{"compound": "Sc2InGa2N5", "space_group": "Immm", "method": "PBEsol", "remark": "doubtful", "hole effective mass mh* harmonically averaged over directions [m_0]": 0.472}
{"compound": "MgZnSSe", "space_group": "P3m1", "method": "PBE", "hole effective mass mh* harmonically averaged over directions [m_0]": 0.462}
{"compound": "I-AuBr", "space_group": "I41/amd", "system": "-1.5% biaxial strain in the (001) plane", "method": "PBE+D3(BJ)", "hole effective mass mh* harmonically averaged over directions [m_0]": 0.415, "strain energy [meV per atom]": 0.972, "average in-plane stress (tensile positive) [GPa]": -0.331}
{"compound": "indium aluminum oxide (InAlO3)", "space_group": "R32", "method": "PW91", "remark": "doubtful", "hole effective mass mh* harmonically averaged over directions [m_0]": 1.727}
{"compound": "ordered Ge0.5Si0.5O2", "space_group": "Cmmm", "method": "r2SCAN", "hole effective mass mh* harmonically averaged over directions [m_0]": 1.275}
{"compound": "In3Al2P5", "space_group": "Imm2", "method": "PBE", "hole effective mass mh* harmonically averaged over directions [m_0]": 0.245}
{"compound": "lithium copper sulfide (LiCuS)", "space_group": "P63/mmc", "system": "under biaxial strain of +1% in the (0001) plane", "method": "r2SCAN", "hole effective mass mh* harmonically averaged over directions [m_0]": 0.359, "strain energy [meV per atom]": 2.172, "average in-plane stress (tensile positive) [GPa]": 2.304}
{"compound": "monoclinic WO3", "space_group": "P21/c", "method": "PBEsol", "remark": "doubtful", "hole effective mass mh* harmonically averaged over directions [m_0]": 1.857}
{"compound": "2H-WSe2", "space_group": "P63/mmc", "system": "-3% biaxial strain in the (0001) plane, other dimensions held", "method": "rVV10", "remark": "doubtful", "hole effective mass mh* harmonically averaged over directions [m_0]": 0.585, "measured": "WSe2 (monolayer, P63/mmc): hole mass = 0.45 m_e (monolayer, temperature dependence of Shubnikov-de Haas oscillation amplitude)"}
{"compound": "Li6PbO5", "space_group": "I4mm", "method": "PBE", "hole effective mass mh* harmonically averaged over directions [m_0]": 1.629}
{"compound": "La4MgOS6", "space_group": "P63mc", "method": "PBE", "hole effective mass mh* harmonically averaged over directions [m_0]": 0.863}
{"compound": "chromium molybdenum oxide (CrMo3O12)", "space_group": "Pm", "method": "rVV10", "hole effective mass mh* harmonically averaged over directions [m_0]": 1.839}